| crystal | symmetry | case | theory | remark | result | expt. |
|---|---|---|---|---|---|---|
| Ta$_{3}$NbAs$_{3}$P | C2, No. 5 | tungsten substituting for niobium, 1 of 4 replaced | PET-OMAD-S+D3(BJ) (machine-learned potential) | - | substitution energy 1.47 eV | - |
| C54 TiSi$_{2}$ (001) surface | - | 6.4 Å slab | AM05 | - | theoretical band gap 0.00 eV | bulk TiSi2 (face-centred orthorhombic, Fddd): band gap 0 eV (a metal, no gap) |
| CuGaI$_{4}$ | C2/m, No. 12 | - | PBE+D3(BJ) | - | lattice constant a 13.53 Å; lattice constant b 3.986 Å; lattice constant c 6.927 Å; β of the conventional cell 99.65 ° | - |
| ordered Sn$_{0.1}$Si$_{0.4}$Ge$_{0.5}$ | Cm, No. 8 | neutral germanium vacancy defect (site 4 of 5), 30-atom simulation cell | DFT-PBE | - | density of states within about 0.4 eV of the Fermi level 0.197 states/eV per atom | - |
| Li$_{2}$GaAlO$_{4}$ (010) surface | C2/m, No. 12 | 7.1 Å slab | HSE06@PBE | - | theoretical smallest direct gap 4.360 eV | - |
| Ga$_{4}$Te$_{2}$SeS | P3m1, No. 156 | - | PBE+D3(BJ) | - | theoretical widest gap near the Fermi level 0.524 eV; theoretical gap between filled and empty levels 0.524 eV | - |
| Au3CuSn4 | C2/m | (100) surface, 5.4 Å film | DFT-PBEsol | - | work function 4.60 eV | - |
| La4Sb3 | I-43d | neutral La interstitial, 28-atom cell, La-rich | DFT-PBE | - | formation energy 2.44 eV | - |
| CsCl-type FeAl | - | - | SevenNet-l3i5 (machine-learned potential) | - | formation energy -0.37 eV/atom | formation enthalpy -0.26 eV/atom (thermochemical measurement) |
| InGa$_{5}$Se$_{4}$S$_{2}$ | - | nanosheet | DFT (LDA) | - | energy of mixing from In3Se2S and Ga3Se2S as such sheets 11.50 meV/atom | - |
| AlB2-type CaGa$_{2}$ (11$\bar{2}$0) surface | - | 10.8 Å slab | DFT-r2SCAN | doubtful: it includes the strain energy of another functional's geometry | surface energy 1.21 J/m2 | - |
| α-quartz GeO2 | P3121 | neutral Ge vacancy, 27-atom cell | revPBE | - | net spin moment of the cell 4 μB; largest spin moment on one atom 1.001 μB | - |
| NbW2MoSe8 | Pmm2 | Fe substituting for W (site 2 of 2), 1 in 4 | PBE+D3(BJ) | doubtful | substitution energy 0.63 eV | - |
| RbBSe3 | P21/c | (010) surface, 12.3 Å film | DFT-PBEsol | - | electron affinity 2.14 eV | - |
| HfVNiSi$_{2}$ (100) surface | I$\bar{4}$m2, No. 119 | 7.5 Å slab | DFT-PBE | doubtful: it includes the strain energy of another functional's geometry | surface energy 1.97 J/m2 | - |
| GaAl$_{3}$N$_{3}$P | P3m1, No. 156 | zinc substituting for aluminum (site 3 of 3), dopant: Zn, 16.7% | BLYP | - | density of states within about 0.4 eV of the Fermi level 0.092 states/eV per atom | - |